* RbBr2F (space group P-6m2): DD-r²SCANH with spin-orbit coupling energy by which the lowest direct gap exceeds the band gap with the DD-r2SCANH functional 0.00 eV
* beta-NaVO3 (space group Pnma): r2SCAN meta-GGA theoretical energy gap 3.38 eV; vs experiment: NaVO3 (C2/c): band gap = 3.1 eV (powder, 295 K, diffuse reflectance)
* Li2SrO2 (space group Pnma): r2SCAN meta-GGA atomic volume 11.0 Å³ per atom
* LaLiP (space group P63/mmc): BEEF-vdW formation enthalpy -1.05 eV per atom
* cotunnite-type calcium dihydride (space group Pnma): HSE06 hybrid DFT theoretical minimum direct band gap 4.87 eV
* neodymium oxycyanamide (Nd2O2(CN2)) (space group P63/mmc): r2SCAN meta-GGA D_calc 5.45 g/cm³, energy relative to competing phases -68 meV atom⁻¹
* ThPbBr6 (space group P-6): r²SCAN+rVV10 D_calc 6.21 g/cm³, energy relative to competing phases 10 meV atom⁻¹, cohesion energy 3.91 eV per atom
* titanium(IV) oxybromide (TiOBr2) (space group Imm2): r²SCAN+rVV10 atomic volume 21.9 Å³ per atom
* SnNi2Er (space group P63/mmc): r2SCAN meta-GGA formation enthalpy -0.54 eV per atom
* ScNa2O2F (space group P-3m1): r2SCAN meta-GGA atomic volume 11.7 Å³ per atom
* Be4AsTe2I (space group I-4): r²SCAN+rVV10 theoretical energy gap 1.87 eV
* Al4Ir2Ba (space group I4/mcm), (1 1 0) facet: r2SCAN meta-GGA surface energy γ 0.92 J/m²